First-principles data

Task: estimate the r²SCAN result for rocksalt SnTe (Fm3̄m, No. 225).
Answer: density 6.311 g cm⁻³, mean nearest-neighbor separation 3.188 Å, cell length a 6.376 Å and average of the 6 shortest interatomic distances from the Te site 3.188 Å
In experiments on it, the density is 6.5 g/cm³ and a = 6.313 Å (powder X-ray diffraction).

Task: estimate the r²SCAN result for Sn3GeSe4 (Imma).
Answer: density 5.626 g cm⁻³, mean nearest-neighbor separation 2.689 Å, cell length a 5.969 Å, b lattice parameter 5.970 Å and c 24.67 Å

Task: estimate the r²SCAN result for TaW7 (Cmmm).
Answer: density 18.91 g cm⁻³, mean nearest-neighbor separation 2.738 Å, cell length a 3.179 Å, b lattice parameter 4.505 Å, c 18.00 Å and average of the 8 shortest interatomic distances from the Ta site 2.782 Å

Task: estimate the LDA result for Al₄CuCo (I422, No. 97).
Answer: density 4.711 g cm⁻³, mean nearest-neighbor separation 2.448 Å, cell length a 5.831 Å, c 4.777 Å and average of the 10 shortest interatomic distances from the Co site 2.460 Å